Calculated properties

crystal & space group & system & theory & remark & result & experimental value \\
\hline
F18Nb2TaZn3 & Immm, #71 & - & r2SCAN & - & theoretical density 3.923 g/cm^3; average nearest-neighbor distance 1.978 Å; unit-cell edge length a 5.657 Å; b-axis length 7.985 Å; lattice parameter c 16.96 Å; avg. distance from Nb to its 6 NNs 1.997 Å & - \\
LiO3U & R3c, #161 & (11-20)-oriented surface, d_slab = 8.1 Å & PBEsol+SOC & doubtful: differences from other cells or methods may come from unequal k-meshes, smearings or other settings & maximum spin magnetic moment on a single atom 0.780 Bohr magnetons; magnitude of the largest atomic orbital magnetic moment 0.877 Bohr magnetons & - \\
CaPdZn2Ge & Imm2 & (100) surface, 6.2 Å film & PBEsol & doubtful: the cell's symmetry or starting geometry may have kept it from a lower structure & electron work function 3.9 eV & - \\
As3Yb4 & I-43d, #220 & Sr_Yb center, 1 out of 16 & r2SCAN & - & density of states within about 0.4 eV of the Fermi energy 0.620 states/eV per atom & - \\
Si2VZr2 & P4/mbm, #127 & (100)-oriented surface, d_slab = 13.3 Å & PBEsol & - & net spin moment 0.2 μ_B/atom & - \\
AsAuSn & P3m1, #156 & (11-20)-oriented surface, d_slab = 5.9 Å & HSE06 & doubtful: it includes the strain energy of another functional's geometry & surface energy γ 0.5 J m-2 & - \\
HfPdTaTi & P4mm, #99 & (110)-oriented surface, d_slab = 9.1 Å & HSE06 & - & electron work function 4.1 eV & - \\
La3BiO & R-3m & F substituting for O, 1 in 7 & BLYP & doubtful: it includes the strain energy of another functional's geometry & substitution energy 0.9 eV & - \\
wolframite-type MgMoO4 & - & - & PET-MAD-S 1.6 (machine-learned potential) & - & mean atomic volume 11 Å^3/atom & MgMoO4 (C2/m): volume = 13.23 Å³/atom (293 K, diffraction) \\
Ca2Pd3AgSb4 & P-4m2 & neutral Ca vacancy, 30-atom cell & r2SCAN & - & density of states within about 0.4 eV of the Fermi energy 0.429 states/eV per atom & - \\
CsCu3K2Sb2 & R-3m, #166 & neutral Vac_Sb center, simulation box of 32 atoms & r2SCAN+D3(BJ) & doubtful: the moment doesn't fit the electron count, so bands are partly filled on this k-mesh & total magnetization of the cell 0.750 Bohr magnetons; maximum spin magnetic moment on a single atom 0.023 Bohr magnetons & - \\
IrMg6 & Cmcm, #63 & Mn_Mg center (next to 1 Ir and 8 Mg), 1 out of 36 & PBEsol & - & density of states within about 0.4 eV of the Fermi energy 0.472 states/eV per atom; spin polarization near EF -3.49 %; total magnetization of the cell 3.683 Bohr magnetons; maximum spin magnetic moment on a single atom 3.689 Bohr magnetons & - \\
ordered YIn0.2Al0.8 & P4/mmm, #123 & (110)-oriented surface, d_slab = 5.1 Å & r2SCAN & - & electron work function 3.1 eV & - \\
BrCl5PtTl2 & I4mm, #107 & neutral Vac_Br center, simulation box of 36 atoms & DD-r2SCANH & - & calculated width of the largest electronic gap close to EF 3.279 eV; calculated highest occupied to lowest unoccupied eigenvalue gap 3.279 eV; total magnetization of the cell 1 Bohr magnetons; maximum spin magnetic moment on a single atom 0.567 Bohr magnetons & - \\
NiPTi & Pnma, #62 & - & r2SCAN & - & unit-cell edge length a 6.039 Å; b-axis length 3.555 Å; lattice parameter c 6.879 Å & - \\
CuIn2S2Se2 & C2, #5 & neutral Vac_Se center, 35-site supercell, all Δμ = 0 relative to the elemental phases & PBEsol & - & formation energy E_f 0.9 eV & - \\